DFT results

| Compound | Symmetry | Case | Theory | Result | lab value |
|---|---|---|---|---|---|
| Ni2Sb3As3 | R-3 | - | r2SCAN | cell volume per atom 21 Å³/atom | - |
| Ni3Ta2S8 | C2/m | - | PBE | calculated density 4.76 g/cm^3; E_compound − E_competing phases 19 meV per atom; atomisation energy per atom 4.97 eV atom⁻¹ | - |
| Al2SbAs | P-4m2 | - | HSEsol | computed electronic band gap 1.3 eV | - |
| Fe3Mo2O10 | P-1 | - | r²SCAN+U | formation energy -1.8 eV atom⁻¹ | - |
| B2SeS | Pmn21 | - | r²SCAN+rVV10 | computed smallest direct gap 2.27 eV | - |
| RbMn4As3 | P4/mmm | transition: Néel | r²SCAN linear response | paramagnetic Curie temperature θp from linear-response theory -2509 K | - |
| β-InCl | Cmcm | - | PBE | cell volume per atom 31 Å³/atom | InCl (P213): volume 29.56 Å³/atom (diffraction) |
| Ba3LaCrTc3O12 | Pmm2 | - | r²SCAN+U | maximum local magnetic moment 2.33 μB; saturation magnetisation μ_0M_s 0.00 T | - |